DFT results

orthorhombic ordered In0.75Ga0.25P (Amm2, no. 38) (P = 6 GPa) was studied in DFT-PBE, where its electron effective mass m* equals 0.09 m0.
tetragonal MgTi11Si8 (P4/m, no. 83) ((001) in-plane biaxial strain of +1.6%, no out-of-plane cell relaxation) was studied in DFT-r2SCAN, where its N(E) within ~0.4 eV of E_F equals 0.703 states/eV per atom.
Within DFT-PBE, SnGeO4 (Cmmm) (-1.5% biaxial strain in the (010) plane) is found to have a distance from oxygen to the furthest atom in its first coordination sphere of 2.112 Å and an out-of-plane strain ε_⊥ for the (010) orientation of 0.368 %.
rock-salt SrTe (Fm-3m) (+0.8% biaxial strain in the (001) plane) was studied in MACE-MPA-0 (machine-learned potential), where its minimum optical phonon frequency ω_min at the Γ point (imaginary modes negative) equals 103.0 cm^-1.
Within LAK, monoclinic PtNi3Si4 (Pm, no. 6) is found to have a N(E) within ~0.2 eV of E_F of 0.248 states/eV per atom.
Within MACE-MPA-0 (machine-learned potential), TaSbO5 (Pm) (remark: doubtful) is found to have a minimum optical phonon frequency ω_min at the Γ point (imaginary modes negative) of 26.58 cm^-1.
rhombohedral InGa2AlO6 (R3, no. 146) ((0001) biaxial strain, ε = +1.5%) was studied in DFT-PBE, where its out-of-plane strain ε_⊥ for the (0001) orientation equals -1.009 %.
Within SevenNet-0 (machine-learned potential), monoclinic Sn4GePb7 (Cm, no. 8) is found to have a volume per atom of 39.9 Å3/atom.
perovskite yttrium orthochromite ((100) biaxial strain, ε = +2%) was studied in DFT-PBEsol (remark: not the ground state), where its magnetization M equals 0.60 μ_B/atom.
Within CHGNet 0.3.0 (machine-learned potential), TiNbGe4 (F222) (-4.5% biaxial strain in the (001) plane) is found to have a volume per atom of 15.8 Å3/atom.
orthorhombic PtAuRuAl (Pmmm, no. 47) (P = 9 GPa) was studied in DFT-PBEsol, where its volume per atom equals 14.1 Å3/atom.
Within DFT-r2SCAN, K2NiF4-type distrontium stannate (I4/mmm, no. 139) is found to have a calculated electronic band gap of 3.53 eV. When Sr2SnO4 (Cmce) is measured, the optical gap is 4.6 eV (roughly, at an unstated temperature, by optical absorption).
hexagonal MoWP2Br2 (P-6m2, no. 187) was studied in DFT (LDA) (remark: doubtful: it includes the strain energy of another functional's geometry), where its ΔH_f equals -0.15 eV atom⁻¹.
cubic ordered Si0.625Ge0.375 (P-43m, no. 215) (P = 1.5 GPa) was studied in GW (G₀W₀@PBE), where its calculated E_g (direct) equals 0.882 eV.
GaSe (P-6m2) was studied in PET-OMAD-S+D3(BJ) (machine-learned potential), where its Hill-averaged shear modulus G_H equals 23.24 GPa, its Young's modulus (Voigt–Reuss–Hill average) equals 58.19 GPa and its relative energy E_rel (reference: R3m structure) equals -0.09 meV atom⁻¹.
Within DFT-PBEsol, orthorhombic Ni5AuZn6 (Pmmm, no. 47) ((100) biaxial strain, ε = +3%) is found to have a volume per atom of 12.3 Å3/atom.